Computed values

## tetragonal Ga6 Mn1 Ta1 [P4/mmm, no. 123]
r2SCAN results
ΔHf: -0.11 eV per atom

## Ta3Ge [P4/nmm]
r2SCAN results
net magnetization: 0.00 Bohr magnetons per atom

## hexagonal Hf1 Ni6 Zr1 [P-6m2, no. 187]
r2SCAN results
volume per atom: 12.7 Å^3/atom

## Ti19Ge2S36 [P-3m1]
r2SCAN results
density: 3.27 g/cm³
decomposition energy (negative if stable): 20 meV per atom
cohesive energy of the solid: 5.01 eV per atom
DOS(EF): 0.44 per eV per atom

## (10-10) hexagonal B2 Mg1 Ni3 surface [P6_222, no. 180]
RPBE results
RPBE-calculated carbon adsorption energy ΔE_C*: 1.82 eV

## (1 0 0) orthorhombic La3 N1 Te3 surface [Pnma, no. 62]
r²SCAN+rVV10 results
E_vac − E_VBM: 5.09 eV

## Ti8TaSi15O47N [P1]
PBEsol results
volume per atom: 11.9 Å^3/atom

## LiTa3Os4 [R-3m], (11-20) surface
r2SCAN results
work function φ: 4.83 eV

## monoclinic As4 In5 P1 [P2_1, no. 4]
HSE06 results
computed minimum direct energy gap: 0.60 eV
bandgap calculated with spin–orbit coupling (SOC): 0.50 eV

## cubic N1 Sc3 Zn1 [Pm-3m, no. 221]
r2SCAN results
net magnetization: 0.00 Bohr magnetons per atom

## orthorhombic Cu1 Hf1 K1 S1 Te2 [Cmcm, no. 63]
HSE06 results
computed band gap: 0.54 eV

## monoclinic As6 In8 Te3 [Cm, no. 8]
r²SCAN+rVV10 results
net magnetization: 0.00 Bohr magnetons per atom

## triclinic O6 S1 Te1 [P-1, no. 2]
r²SCAN+D4 results
density: 4.17 g/cm³

## hexagonal N1 Tc3 [P-6m2, no. 187]
r2SCAN results
ΔHf: -0.21 eV per atom

## (2 1 1) cubic Bi3 Ir1 O6 surface [Ia-3, no. 206]
r2SCAN results
remark: perhaps lowered by a distortion
surface energy γ: 0.26 J/m^2

## trigonal C3 Pb1 Sn1 Ta2 Zr2 [P3m1, no. 156]
r2SCAN results
volume per atom: 15.8 Å^3/atom

## BiCuSI2 [P3m1]
r²SCAN+rVV10 results
K0: 29 GPa

## (3 1 1) cubic Al1 Ru1 Sc2 surface [Fm-3m, no. 225]
r2SCAN results
surface energy γ: 1.65 J/m^2

## trigonal Al9 As1 O16 [P3, no. 143]
r2SCAN results
computed minimum direct energy gap: 2.72 eV

## Cs2LiMgAsTe [P21/m]
HSE06 results
computed band gap: 2.16 eV

## tetragonal Co5 Fe1 Sc2 Si2 [P4/mbm, no. 127]
r2SCAN results
largest atomic magnetic moment: 3.10 Bohr magnetons
magnetic polarization J: 0.63 T
absolute spin polarisation at the Fermi level: 100 %
min(E_non-FM) − EFM: 58 meV per magnetic atom

## orthorhombic Cu2 Mg1 O4 Zr1 [Pbcm, no. 57]
the study of doping limits (r²SCAN, against HSE06's band edges) results
p-type doping limit above the VBM: 0.01 eV
CBM energy minus n-type Fermi-level pinning energy: 2.20 eV

## LaCdSb2 [P4/nmm]
r²SCAN+rVV10 results
volume per atom: 27.7 Å^3/atom

## orthorhombic Cs1 Hf1 Li1 Te3 [Cmcm, no. 63]
r²SCAN+rVV10 results
volume per atom: 32.5 Å^3/atom

## TlAl2S3 [P-3m1]
r2SCAN results
net magnetization: 0.00 Bohr magnetons per atom

## triclinic Ga3 La3 Mo2 O12 [P1, no. 1]
r2SCAN results
computed band gap: 0.30 eV

## (1 1 5) orthorhombic Ga2 La2 O7 Sr1 surface [Ama2, no. 40]
r2SCAN results
surface energy γ: 1.30 J/m^2

## Ga6Ge2BiAs3 [Cm], (100) surface
r2SCAN results
remark: on the GaAs side of (100), O next to Ga, H to As
energy barrier for dissociating gaseous H2O on the surface (r²SCAN): 0.37 eV
DFT-r2SCAN reaction barrier for H2O dissociation from the adsorbed molecular precursor: 0.96 eV
energy of the H2O dissociation transition state with the r2SCAN functional: 0.37 eV
H2O dissociated-state energy with the fragments next to each other (r2SCAN meta-GGA): -0.46 eV

## monoclinic S5 Sn3 W1 [Pc, no. 7]
HSE06+D3 results
ΔHf: -0.62 eV per atom

## cubic Pd2 Y1 [Fd-3m, no. 227]
r2SCAN results
net magnetization: 0.00 Bohr magnetons per atom

## monoclinic NiWO4 (nickel tungstate) [P2/c, no. 13], (0 1 0) slab, slab: large
the study of adsorption in HSE06 (starting from r²SCAN+rVV10's structures) results
CO adsorption energy (HSE06): -0.40 eV

## half-Heusler ScNiSb [F-43m, no. 216]
HSE06 results
computed band gap: 0.40 eV
experiment: band gap 0.38 eV (Arrhenius fit of resistivity)